Calculated properties

formula & space group & case & functional & remark & result & measured \\
\hline
AuNa$_2$Rb$_2$Br$_2$Cl & P2/m, #10 & - & vdW-DF3-opt2 & - & heat of formation -1.43 eV per atom & - \\
ScAgHfS4 & Imma & - & DD-PBE0 & - & calculated lowest direct band-gap energy E$_{dir}$ 1.341 eV & - \\
C$_4$H$_7$I$_2$NTe$_2$ & Cc, #9 & - & DFT (r2SCAN) & - & transverse elastic wave velocity in the polycrystal 1.107 km s⁻¹; Debye temperature derived from elastic moduli 140.9 K & - \\
Mn$_2$CaO$_3$ & Immm, #71 & - & DFT (PBEsol) & - & net magnetic moment μ 1.63 Bohr magnetons per atom & - \\
Cd2HgZn2Te5 & R3m & R3m order with 40% unlike pairs & PET-OMat-S (machine-learned potential) & - & relative energy vs. the R3m ordering with 20% heteroatomic pairs -0.993 meV per atom & - \\
Ga$_2$B$_2$N$_3$Sb & R3m, #160 & - & DFT (r2SCAN) & - & mass per unit volume 5.705 g cm⁻³; mean nearest-neighbour (NN) spacing 1.747 Å; a-axis lattice constant 3.209 Å; c-axis lattice parameter 31.82 Å; average of the 3 shortest interatomic distances from the Sb site 2.163 Å & - \\
ZnSrO$_2$ & R-3m, #166 & +2% biaxial strain in the (10-10) plane & hybrid DFT (HSE06) & - & calculated band gap 3.70 eV & ZnSrO2 (Pnma): band gap 3.95 eV (nanostructure, optical absorption edge) \\
SnY$_4$PTe$_2$ & Cmmm, #65 & P2/m order with 62% unlike pairs & DFT (PBEsol) & - & V/N 26.6 Å³ per atom & - \\
Pt$_2$Co$_3$Fe$_3$ & Fmmm, #69 & - & SevenNet-l3i5 (machine-learned potential) & - & shear modulus (VRH average) 88.10 GPa; VRH Young's modulus 236.1 GPa; isotropic Poisson ratio (VRH) 0.340; longitudinal sound speed in the polycrystalline material 5.442 km s⁻¹; transverse elastic wave velocity in the polycrystal 2.679 km s⁻¹; Debye temperature derived from elastic moduli 386.7 K & - \\
molybdite (MoO$_3$) & - & -0.8% biaxial strain in the (100) plane & hybrid DFT (HSE06) & - & calculated lowest direct band-gap energy E$_{dir}$ 4.040 eV & MoO3 (orthorhombic alpha-MoO3, Pnma): smallest direct gap 3.2 eV (nanostructure, diffuse reflectance spectroscopy) \\
PbCsBr$_3$ & Cmcm, #63 & - & hybrid DFT (HSE06) & - & V/N 39.9 Å³ per atom & PbCsBr3 (Pnma): volume 39.83 Å³/atom (diffraction) \\
Fe$_5$Co & Amm2, #38 & +1.6% uniaxial strain along [100] & hybrid DFT (HSE06) & - & density of states within about 0.2 eV of the Fermi energy 0.420 states/eV per atom; spin polarization ratio near the Fermi energy -52.02 %; largest atomic spin magnetic moment 2.946 μ_B & - \\
CrW$_2$TiN$_2$ & P4mm, #99 & - & DFT (PBEsol) & - & calculated band gap 0.00 eV & - \\
AgCoRuV & Pmmm, #47 & - & PBEsol+SOC & doubtful & density of states within about 0.2 eV of the Fermi energy 0.856 states/eV per atom; largest atomic spin magnetic moment 1.265 μ_B; largest orbital moment magnitude on any atom 0.098 μ_B & - \\
In$_2$BaTe$_4$ & I422, #97 & - & hybrid DFT (HSE06) & - & a-axis lattice constant 8.663 Å; c-axis lattice parameter 7.142 Å; mass per unit volume 5.436 g cm⁻³; mean nearest-neighbour (NN) spacing 2.932 Å & - \\
Au$_3$V & Pm-3m, #221 & spins up-up-down-down & DFT (LDA) & - & density of states within about 0.4 eV of the Fermi energy 1.331 states/eV per atom; largest atomic spin magnetic moment 2.349 μ_B; ΔE vs. the state converged from a ferromagnetic initial guess 138.1 meV per V atom & - \\
AlGa$_6$BN$_4$As$_4$ & P1, #1 & +3% biaxial strain in the (001) plane & DFT (PBEsol) & - & energy difference ΔE with respect to the unstrained lattice 15.68 meV per atom; average in-plane stress (σ$_{xx}$ + σ$_{yy}$)/2 (tensile > 0) 5.320 GPa & - \\
ZrHfSiO$_6$ & P3m1, #156 & - & DFT (r2SCAN) & - & calculated band gap 2.89 eV & - \\
zincblende HgSe & F-43m, #216 & +1.2% shear strain between [110] and [001] & MACE-MPA-0+D3(BJ) (machine-learned potential) & - & energy difference ΔE with respect to the unstrained lattice 0.243 meV per atom; shearing stress 0.215 GPa & - \\
TlNiAlF6 & P312 & - & DFT (r2SCAN) & - & average electron effective mass 5.26 m₀ & - \\
GaAu$_2$Mg$_2$ & Fdd2, #43 & - & DFT (PBEsol) & - & density of states within about 0.2 eV of the Fermi energy 0.314 states/eV per atom; total energy with respect to the Immm structure 22.58 meV per atom & - \\
cyclohexasulfur (S) & - & at 0.5 GPa & GW (G0W0 from r²SCAN) & - & calculated lowest direct band-gap energy E$_{dir}$ 3.980 eV & - \\
GaSb & Pa-3, #205 & +1.6% biaxial strain in the (111) plane, other dimensions held & MS1 & - & density of states within about 0.4 eV of the Fermi energy 0.180 states/eV per atom & - \\
CdZnGe$_2$P$_3$As & P1, #1 & - & hybrid DFT (HSE06) & - & calculated lowest direct band-gap energy E$_{dir}$ 1.639 eV; median photon energy hν for optical transitions 4.611 eV & - \\
scheelite VLuO$_4$ & - & +2.4% uniaxial strain along [100] & DFT (r2SCAN) & doubtful & directionally averaged hole effective mass (harmonic mean) 2.041 m₀ & - \\
Zn$_4$SSe$_2$Te & Pmm2, #25 & - & WC & - & shear modulus (VRH average) 24.81 GPa; VRH Young's modulus 65.71 GPa; isotropic Poisson ratio (VRH) 0.324; longitudinal sound speed in the polycrystalline material 4.308 km s⁻¹; transverse elastic wave velocity in the polycrystal 2.197 km s⁻¹ & - \\
PdS & P6$_3$/mmc, #194 & -1% biaxial strain in the (0001) plane & MACE-MPA-0 (machine-learned potential) & - & lowest ω$_{opt}$(Γ) (< 0 if imaginary) 65.00 cm⁻¹ & - \\
skutterudite Os$_4$LaAs$_{12}$ & - & at 6 GPa & SCAN & - & calculated band gap 0.00 eV & Os4LaAs12 (Im-3) at ambient pressure: band gap 0 eV (a metal, no gap) \\
RuSc$_6$S$_2$ & P-62m, #189 & - & DFT (r2SCAN) & - & calculated band gap 0.00 eV & - \\
Sc4GaC2Pb & P-6m2 & - & hybrid DFT (HSE06) & - & B$_0$ 96 GPa & - \\
NiZnCe$_2$N & P4/mmm, #123 & - & PBEsol+SOC & - & density of states within about 0.2 eV of the Fermi energy 2.128 states/eV per atom & - \\
Hg$_2$PbSSe$_2$ & P3m1, #156 & - & MS-PBEl & - & density of states within about 0.2 eV of the Fermi energy 0.176 states/eV per atom & - \\